crystal, symmetry, system, theory, remark, atomic volume [Å^3/atom], expt.
YAgSSe, P21, -, r2SCAN meta-GGA, -, 23.2, -
Sr2SnS3, C2/c, -, WC, -, 26.2, -
Ca3HfSnO7, I4mm, -, DFT (PBEsol), -, 13.6, -
BaAuZn2Pb, I4mm, -, r2SCAN meta-GGA, -, 25.0, -
SrVO3, P21/m, -, MACE-MPA-0 (machine-learned potential), doubtful: it relaxed to a cell whose proportions differ from the given one's by over 8%, 16.6, SrVO3 (Pm-3m): volume = 11.35 Å³/atom (diffraction)
Ca2RhO4, I4/mmm, -, DFT (PBEsol), doubtful: two programs disagree under PBEsol, 12.3, -
Cu7Sn3, C2/m, -, r2SCAN meta-GGA, -, 14.9, -
Cu6InSn, P-6m2, -, r2SCAN meta-GGA, -, 14.0, -
W3MoS8, Imm2, -3% biaxial strain in the (010) plane, r²SCAN+D3(BJ), -, 17.1, -
Li2NiPbO4, P2/m, -, r2SCAN meta-GGA, -, 10.4, -
Sn3SeTe2, P-3m1, -, LAK, -, 32.9, -
Ru2Te3, R-3, -, DFT (PBEsol), -, 21.9, -
C3HClTe3, P21/c, at 6 GPa, r²SCAN+D3(BJ), -, 18.4, -
AuAgSn4, P4/mmm, -, DFT (PBEsol), -, 24.9, -
Bi2TlS4Cl, C2/m, at 1.5 GPa, HSE06 hybrid DFT, -, 23.5, -
Ca2CrP3, P-1, -, r²SCAN+rVV10, -, 20.1, -